Simulation summary

| Compound | Symmetry | Case | Theory | Remark | Result | measured |
|---|---|---|---|---|---|---|
| orthorhombic ZnY₃N | Pmmm, #47 | on the lattice of MgY3N | HSE12s | without LO-TO splitting | ω_max(Γ) 361 cm^-1 | - |
| cubic IrPdCuAl | F4̄3m, #216 | - | r2SCAN meta-GGA | - | intrinsic resistivity at 300 K 5.7 μΩ-cm | - |
| delta-AuSn | P6₃/mmc, #194 | - | SOGGA | - | softest optical mode frequency at q = 0 (negative if unstable) 56.11 cm^-1 | - |
| tetragonal RuRh₂Zn | P4/mmm, #123 | - | DFT (PBEsol) | - | intrinsic resistivity at 300 K 10.2 μΩ-cm | - |
| tetragonal CaAlIn | I4/mmm, #139 | - | rMS-RPBEl | - | density of states within about 0.2 eV of the Fermi energy 0.524 states/eV per atom | - |
| L21 NbCo₂Al | - | +4.5% shear strain between [001] and [110] | TM | - | magnetic moment per atom 0.50 Bohr magnetons per atom | unstrained NbCo2Al (Fm-3m): saturation moment per atom 0.3375 μB |
| cubic boron arsenide | F4̄3m, #216 | -1% biaxial strain in the (110) plane | DFT (PBEsol) | - | energy relative to the unstrained structure 3.153 meV per atom; mean in-plane stress (negative in compression) -3.699 GPa | - |
| rhombohedral ScInCO | R3̄m, #166 | - | DFT (PBEsol) | - | elastic stiffness c44 48.24 GPa; νH 0.292; polycrystalline longitudinal elastic wave velocity vl 6.547 km/s; speed of sound (shear waves, polycrystal) 3.546 km/s; elastic-constant Debye temperature TD 492.3 K | - |